Simulation summary

Compound & Symmetry & System & expt. & Functional & Remark & Result \\
\hline
Li$_{2}$BaW$_{2}$O$_{8}$ & P$\bar{3}$, No. 147 & - & - & HSE06 & - & calculated least direct gap 6.76 eV \\
Li2CuN & Cmcm & - & - & HSE06 & - & calculated least direct gap 1.26 eV; density 3.58 g/cm³; energy above competing phases 16 meV/atom \\
Ta$_{3}$CN & P6$_{3}$mc, No. 186 & - & - & r2SCAN+rVV10 & - & density 15.27 g/cm³; energy above competing phases 109 meV/atom; cohesive energy 8.40 eV/atom; states at Fermi level 0.14 per eV per atom \\
NbV4O5 & I4/m & - & - & r2SCAN+U & - & net moment 1.50 μB per atom \\
CsAgCu$_{2}$Se$_{2}$ & C2/m, No. 12 & no spin & - & PBE & - & volume 32.6 Å³ per atom \\
Ti$_{2}$Zn$_{4}$O & P$\bar{3}$m1, No. 164 & - & - & r2SCAN & - & bulk modulus 120 GPa \\
Li$_{2}$V(PO$_{4}$)F$_{2}$ & P1, No. 1 & element: Li & - & r2SCAN+U & - & mean binding energy of the Li 4.22 eV per atom; mean voltage for removing all the Li 4.22 V; swelling with the Li, against the emptied crystal 4.5 %; energy above rivals with all the Li removed 86 meV per atom; specific energy as a cathode for Li 1143 Wh/kg \\
LiFe$_{2}$F$_{6}$ & P2$_{1}$, No. 4 & - & LiFe2F6 (P42nm): volume 11.34 Å³/atom (diffraction) & r2SCAN+U & - & volume 11.3 Å³ per atom \\
SrVF$_{6}$ & Fm$\bar{3}$m, No. 225 & - & - & r2SCAN+U & the magnetic order is undecided & net moment 0.12 μB per atom \\
MnBO$_{3}$ & R$\bar{3}$, No. 148 & - & - & PBE & - & energy of formation -1.98 eV per atom \\
marcasite-type OsAs$_{2}$ & - & - & density 11.2 g/cm³ (omeiite, 298 K, calculated from cell of natural mineral, about 14% Ru on Os site, X-ray cell) & PBE & - & density 10.82 g/cm³; energy above competing phases -160 meV/atom; cohesive energy 4.99 eV/atom \\
TcO$_{2}$ & Pbcn, No. 60 & - & - & r2SCAN+U & - & lead of parallel spins over the best other order -62.1 meV per magnetic atom \\
MnCuSeAt & P3m1, No. 156 & - & - & r2SCAN+rVV10 & - & net moment 0.00 μB per atom \\
Y$_{4}$Ir & Pbcm, No. 57 & - & - & r2SCAN & - & net moment 0.19 μB per atom \\
Nb$_{2}$Mo$_{2}$O$_{11}$ & C2, No. 5 & - & - & r2SCAN & - & net moment 0.00 μB per atom \\
GeSiF8 & P-43m & - & - & r2SCAN+D4 & - & density 2.78 g/cm³; energy above competing phases 7 meV/atom \\
TlI & I4/m, No. 87 & - & TlI (Cmcm): band gap 2.79 eV & HSE06 & - & calculated least direct gap 3.25 eV \\
Fe$_{2}$O(AsO$_{4}$) & C2/c, No. 15 & - & - & PBE0 & - & calculated least direct gap 2.14 eV; density 4.61 g/cm³ \\
Mn5Fe2S8 & Pm & - & - & r2SCAN & - & largest atomic moment 4.18 μB; magnetisation 0.54 T; lead of parallel spins over the best other order -335 meV per magnetic atom \\
Co2RhCl6 & Pnnm & - & - & r2SCAN+rVV10 & - & largest atomic moment 2.51 μB; magnetisation 0.00 T; lead of parallel spins over the best other order -17 meV per magnetic atom \\
Nb$_{2}$ReIr & Fm$\bar{3}$m, No. 225 & - & - & r2SCAN & - & density 14.45 g/cm³; cohesive energy 7.16 eV/atom; states at Fermi level 1.09 per eV per atom \\
Zr$_{3}$Zn$_{2}$ & P4$_{2}$/mnm, No. 136 & - & - & PBE & - & shear modulus 29 GPa; Young's modulus 80 GPa \\
MnO & P6$_{3}$/mmc, No. 194 & - & - & r2SCAN+U & - & largest altermagnetic splitting 0.17 eV; mean altermagnetic splitting 0.021 eV; lead of the best altermagnetic order over the best other 0.2 meV per magnetic atom \\
Li$_{3}$Mn$_{2}$BeP$_{3}$ & Cm, No. 8 & transition: Curie & - & PBE force theorem & - & Curie-Weiss temperature by the force theorem -2582 K \\
SiAs$_{2}$O$_{5}$ & P$\bar{4}$2$_{1}$m, No. 113 & - & - & HSE06 & - & calculated band gap 4.74 eV \\
WMoBr$_{4}$Cl$_{2}$ & C2/m, No. 12 & - & - & r2SCAN+U+rVV10 & - & largest atomic moment 2.09 μB; magnetisation 0.00 T; lead of parallel spins over the best other order -170 meV per magnetic atom \\
ZnFeCrO$_{4}$ spinel & Imma, No. 74 & - & - & r2SCAN+U & - & lead of parallel spins with both orders on one structure -39.4 meV per magnetic atom; change of the lead of parallel spins for each 1% more volume 1.74 meV per magnetic atom; excess volume of parallel spins over the opposed order 0.39 %; size of the moments with parallel spins over that in the opposed order 1.01; share of the antiparallel order's lead that 1% more volume takes away 4.4 %; lead of the antiparallel order, with both orders on one structure 39 meV per magnetic atom \\
CsLiZn$_{2}$Br$_{6}$ & I4/mcm, No. 140 & - & - & r2SCAN+rVV10 & - & volume 36.0 Å³ per atom \\
tetragonal WSi$_{2}$ & I4/mmm, No. 139 & - & density 9.8 g/cm³ & r2SCAN & - & density 9.90 g/cm³; cohesive energy 6.08 eV/atom; states at Fermi level 0.06 per eV per atom \\
Eu$_{2}$Si$_{4}$N$_{7}$ & F$\bar{4}$3m, No. 216 & - & - & PBE & - & shear modulus 61.8 GPa; Young's modulus 162 GPa \\
LaAu$_{2}$Cd & Fm$\bar{3}$m, No. 225 & - & - & r2SCAN & - & volume 23.2 Å³ per atom \\
Ra2AcSbO6 & I4/m & - & - & r2SCANh & - & calculated band gap 5.10 eV \\